Calculated properties

Crystal	Symmetry	Case	experimental value	Theory	Result
TiNb2Mo3	Amm2	-	-	DFT (r2SCAN)	lattice constant a 3.182 Å; lattice constant b 4.603 Å; lattice constant c 13.48 Å; density 8.774 g/cm³; mean distance to the nearest neighbour 2.711 Å
tetragonal Mg2AgInSe4	I-42m, No. 121	P = 2 GPa	-	DFT (r2SCAN)	lattice constant a 6.011 Å; lattice constant c 11.59 Å; density 4.657 g/cm³; mean distance to the nearest neighbour 2.558 Å; shortest distance from In to its first shell of neighbours 2.574 Å; longest distance from In to its first shell of neighbours 2.574 Å
rhombohedral InGaSSe	R3m, No. 160	-3% biaxial strain parallel to (0001)	-	r2SCAN+D3(BJ)	lattice constant a 3.674 Å; lattice constant c 24.79 Å; density 5.080 g/cm³; mean distance to the nearest neighbour 2.466 Å; shortest distance from Se to its first shell of neighbours 2.574 Å; longest distance from Se to its first shell of neighbours 2.574 Å
monoclinic copper germanium sulfide	-	+0.5% biaxial strain parallel to (010)	Cu2GeS3 (Cc): a = 6.44, b = 11.32, c = 6.43 Å (on the paper's own axes); unstrained Cu2GeS3 (Cc): density 4.36 g/cm³	DFT (r2SCAN)	lattice constant a 6.455 Å; lattice constant b 11.17 Å; lattice constant c 6.476 Å; density 4.453 g/cm³; mean distance to the nearest neighbour 2.251 Å; shortest distance from S to its first shell of neighbours 2.213 Å
orthorhombic Al5P4As	Imm2, No. 44	P = 4 GPa	-	DFT (r2SCAN)	lattice constant a 3.844 Å; lattice constant b 19.22 Å; lattice constant c 5.434 Å; density 2.760 g/cm³; mean distance to the nearest neighbour 2.344 Å; shortest distance from Al to its first shell of neighbours 2.336 Å
triclinic CsSnS3	P-1, No. 2	-	density 3.78 g/cm³ (triclinic, single crystal, calculated from X-ray cell)	DFT-PBEsol	lattice constant a 6.745 Å; lattice constant b 7.441 Å; lattice constant c 7.632 Å; density 3.705 g/cm³; mean distance to the nearest neighbour 2.569 Å; mean distance from S to its nearest neighbour 2.316 Å
orthorhombic RbTlAu2I4	I222, No. 23	-	-	hybrid DFT (HSE06)	lattice constant a 8.499 Å; lattice constant b 8.939 Å; lattice constant c 9.214 Å; density 5.653 g/cm³; mean distance to the nearest neighbour 2.844 Å; mean distance from Au to its 3 nearest neighbours 2.791 Å
tetragonal Fe3Co4Ge	P4/mmm, No. 123	-	-	DFT (r2SCAN)	lattice constant a 4.027 Å; lattice constant c 5.705 Å; density 8.541 g/cm³; mean distance to the nearest neighbour 2.460 Å; shortest distance from Fe to its first shell of neighbours 2.453 Å; longest distance from Fe to its first shell of neighbours 2.482 Å